formula; space group; system; functional; remark; result; experiment
Eu3Ni7B2; P-6m2; -; PBE+U; -; largest local magnetic moment (spin contribution) 6.790 Bohr magnetons; -
TiVO4; Pmmm; -; CHGNet 0.3.0 (machine-learned potential); -; softest optical mode frequency at q = 0 (negative if unstable) -135.4 cm^-1; -
hcp Pt; P63/mmc; -; EAM (force field); doubtful: it relaxed to a cell whose proportions differ from the given one's by over 8%; cell volume per atom 15.4 Å³/atom; Pt (Fm-3m): volume = 15.09 Å³/atom (diffraction)
BaPbSn2F8; -; freestanding sheet, +3% biaxial strain in its plane; HSE06; -; valence band maximum below the vacuum level 6.80 eV; -
cubic HgTe; F-43m; -; PBEsol; -; K_0 42 GPa; bulk modulus = 43 GPa (zincblende)
Nb3MoN4; Pm-3m; -; MACE-MPA-0 (machine-learned potential); -; cell volume per atom 11.0 Å³/atom; -
YNiBi; F-43m; on the lattice of YPtBi; PET-OMat-S (machine-learned potential); -; K_0 44 GPa; -
ordered Sn0.5Si0.5O2; Cmmm; +0.75% biaxial strain in the (001) plane; TPSS; -; calculated smallest direct gap 1.845 eV; -
In2Ga2NAs3; Pm; -; MACE-MPA-0+D3(BJ) (machine-learned potential); -; cell volume per atom 21.9 Å³/atom; -
33R-SiC; -; -1.5% uniaxial strain along [11-20]; PBEsol; -; "orientationally averaged effective hole mass (harmonic average) 0.699 m0; strain energy per atom 3.503 meV per atom; σ (uniaxial, tension positive) -7.237 GPa"; unstrained SiC (phase not stated): hole mass = 1 m_e (mean value)
VNb2TaO8; Pm; +4.5% shear strain between [010] and [100]; WC; -; "electronic density of states near the Fermi level (within about 0.4 eV) 0.474 states/eV per atom; spin polarization around the Fermi energy 33.22 %; largest local magnetic moment (spin contribution) 1.764 Bohr magnetons"; -
Ga2AsSb; R3m; -; PBE; -; electronic density of states near the Fermi level (within about 0.2 eV) 0.023 states/eV per atom; -
InGa6AlN8; Cm; +3% uniaxial strain along [100]; PBEsol; -; cell volume per atom 11.9 Å³/atom; -
Sr2MgWO6; I4/m; -; HSEsol; -; calculated band gap 4.29 eV; optical gap = 3.6 eV (onset of absorption, approximate)
Pb3AsPO8; R3m; at 8 GPa; PBE0@PBE; -; calculated band gap 5.24 eV; -
Fe2AlB2 MAB phase; -; -; PBE; -; cell volume per atom 9.2 Å³/atom; volume = 9.28 Å³/atom (diffraction)